compound  symmetry  case  theory  remark  result  measured
orthorhombic LiSn2B4  Amm2  constrained to the LiSn2C4 lattice  DFT-LDA  doubtful  density of states within about 0.2 eV of the Fermi level 0.358 states/eV per atom  -
trigonal Ti2NbN3  P-3m1  +2.4% (0001) biaxial strain  rSCAN  -  density of states within about 0.2 eV of the Fermi level 0.477 states/eV per atom  -
NbWMoSi6  Fmm2  +2.4% biaxial strain in the (001) plane  revTPSS  -  density of states within about 0.2 eV of the Fermi level 0.300 states/eV per atom  -
tetragonal Nd2NiO4  I4/mmm  -  LAK  doubtful: the run may have ended in a false, metastable or unconverged electronic or spin state  density of states within about 0.2 eV of the Fermi level 1.202 states/eV per atom; spin polarisation near the Fermi level 98.52 %; largest spin moment on one atom 2.644 μB  Nd2NiO4 (low-temperature tetragonal (LTT) Ruddlesden-Popper, P42/ncm): ordered moment = 3.2 μB (powder, for Nd, 1.5 K, earlier experiment)
In2Te3 (diindium tritelluride)  -  2D slab, constrained to the Sb2Te3 lattice  r2SCAN+SOC  doubtful  density of states within about 0.2 eV of the Fermi level 0.311 states/eV per atom  -
Sn2W2S4Te3Se  -  sheet  DFT (PBEsol)  -  density of states within about 0.2 eV of the Fermi level 0.356 states/eV per atom  -
hcp rhodium metal  P63/mmc  at 3 GPa  rSCAN  -  density of states within about 0.2 eV of the Fermi level 1.638 states/eV per atom; mean Fermi velocity 3.899 10⁵ m/s  -
FePtNi2  F-43m  -  r2SCAN meta-GGA  doubtful: a missing or small moment may come from starting with too little spin, or none  density of states within about 0.2 eV of the Fermi level 2.225 states/eV per atom; mean Fermi velocity 1.691 10⁵ m/s  -